DFT-PBE run on In2Au (P6_3/mmc) finished: ρ = 8.84 g/cm3, formation energy with respect to competing phases = 195 meV/atom, E_coh = 2.61 eV/atom, total DOS at the Fermi energy = 0.25 per eV per atom; vs experiment: In2Au (Fm-3m): density = 10.3 g/cm³
DFT-r2SCAN run on FeBaF5 (Cm) finished: cell volume per atom = 14.8 Å³/atom; vs experiment: FeBaF5 (P21/c): volume = 15.30 Å³/atom (diffraction)
DFT-PBE run on AgKF3 (Pnma) finished: cell volume per atom = 16.9 Å³/atom; vs experiment: volume = 16.09 Å³/atom (293 K, diffraction)
DFT-PBE run on TiS3 (P2_1/m) finished: ρ = 2.87 g/cm3, formation energy with respect to competing phases = -8 meV/atom, E_coh = 4.60 eV/atom; vs experiment: density = 3.25 g/cm³ (x-ray)
DFT-PBE run on WFe2Ge (Fm-3m) finished: ρ = 12.00 g/cm3, formation energy with respect to competing phases = 154 meV/atom, E_coh = 5.42 eV/atom, total DOS at the Fermi energy = 0.60 per eV per atom
DFT-HSE06 run on Pt3Tl2S4 (P2/m) finished: calculated minimum direct energy gap = 0.81 eV
r2SCAN+rVV10 run on BaLiAs (P-6m2) finished: formation energy per atom = -1.15 eV/atom
DFT-PBE run on Cu2B2S3 (C2/m) finished: ρ = 3.96 g/cm3, formation energy with respect to competing phases = 92 meV/atom, E_coh = 4.32 eV/atom
DFT-r2SCAN run on BiIn5AuAg2 (Ima2) finished: cell volume per atom = 23.2 Å³/atom
PBEsol+DMFT at 600 K with J = 0.45 eV and a fixed double counting run on PdNiCo2 (P4/nmm), j: 0.45, double counting: fixed, kelvin: 600 finished: magnetic-ion contribution to the states at the poorer edge of the DMFT gap (0 if there is no gap or a wide band sets it) = 0.0 %
HSEsol run on Cs2ZrO3 (Cmcm) finished: total magnetic moment per atom = 0.00 μB/atom
r2SCAN+U run on U4K3O12 (C2/m) finished: formation energy per atom = -3.14 eV/atom
r2SCAN+U run on WF4 (Fmmm) finished: total magnetic moment per atom = 0.00 μB/atom
HSEsol run on PtRb2Br5 (P4/mmm) finished: ρ = 4.57 g/cm3
derived from a Pourbaix diagram (r2SCAN, with tabulated energies of ions and oxides) run on Mo3S4 (P6_3/m) finished: largest thermodynamic driving force for aqueous decomposition at pH 0 over the −0.2 to 0.2 V potential window, normalized per Mo atom = 0.77 eV
DFT-r2SCAN run on B2 TlLi finished: shear modulus μ = 17.6 GPa, modulus of elasticity = 45 GPa
DFT-r2SCAN run on ordered Hf0.75Ti0.25O (P-6m2) finished: ρ = 11.74 g/cm3, formation energy with respect to competing phases = 423 meV/atom, E_coh = 6.86 eV/atom
DFT-r2SCAN run on Al5Ti3Ge2 (I4/mmm) finished: cell volume per atom = 15.8 Å³/atom
DFT-r2SCAN run on CuNaSe (P4/nmm) finished: total magnetic moment per atom = 0.00 μB/atom
r2SCAN+rVV10 run on CdBiKO4 (P2/m), no spin finished: cell volume per atom = 14.9 Å³/atom
r2SCAN+U+rVV10 run on CrSr2O3Br (P4/nmm) finished: cell volume per atom = 16.4 Å³/atom
r2SCAN+D4 run on S2Br4O3 (P-1) finished: total magnetic moment per atom = 0.00 μB/atom
DFT-r2SCAN run on K2B11C (P4mm) finished: cell volume per atom = 10.3 Å³/atom
rev-vdW-DF2 run on NO3Cl (Pc) finished: formation energy per atom = -0.18 eV/atom
r2SCAN+U run on FePbF7 (P2_1) finished: cell volume per atom = 13.0 Å³/atom
r2SCAN+rVV10 run on Pb4TlSbO6 (Cmm2) finished: cell volume per atom = 19.6 Å³/atom
r2SCAN+rVV10 run on AuTeCl (P21/c) finished: formation energy per atom = -0.39 eV/atom
DFT-r2SCAN run on V2CN (R3m) finished: shear modulus μ = 205.4 GPa, modulus of elasticity = 507 GPa
DFT-r2SCAN run on AlReWSi3 (P4mm) finished: cell volume per atom = 13.5 Å³/atom
DFT-r2SCAN run on MgVO2 (P-1), no spin finished: ρ = 4.93 g/cm3, E_coh = 5.42 eV/atom
DFT-HSE06 run on KNaTl2Te4 (I422) finished: calculated band gap = 0.49 eV
DFT-PBE run on Ni4HfB4 (P4_2/nmc) finished: ρ = 8.85 g/cm3, formation energy with respect to competing phases = 118 meV/atom, E_coh = 6.02 eV/atom, total DOS at the Fermi energy = 0.50 per eV per atom